Calculated properties

Formula, Symmetry, Case, measured, Functional, Result
cubic Laves phase ZrCo2, -, (001) in-plane biaxial strain of +1.5%, -, HSE12, calculated energy band gap 0.00 eV
Co7 Ir1, No. 225, -, -, r²SCAN, magnetic moment 1.77 μ_B/atom
C8H12N4, P-1, +2.4% uniaxial strain along [001], -, SCAN0, calculated direct band gap 5.997 eV
Cu2 Ta1 V3, No. 2, -, -, PET-OMAD-S (machine-learned potential), isotropic aggregate VS 2.317 km/s; Debye characteristic temperature from elastic data 328.5 K
C4H10N2O4, No. 56, (010) in-plane biaxial strain of -2%, -, HSE06+D3(BJ), calculated direct band gap 7.047 eV
Na2 O4 Se1, No. 63, -, Na2 O4 Se1 (Fddd): volume 13.94 Å³/atom (diffraction), GGA-PBEsol, volume 14.0 Å³ per atom
Cu2ZnGaTe4, C2, -, -, MACE-MPA-0 (machine-learned potential), relative energy E_rel (reference: I-42m ordering) -1.461 meV per atom
BeTe, F-43m, +1.2% uniaxial strain along [110], -, WC, electron effective mass m* 0.35 mₑ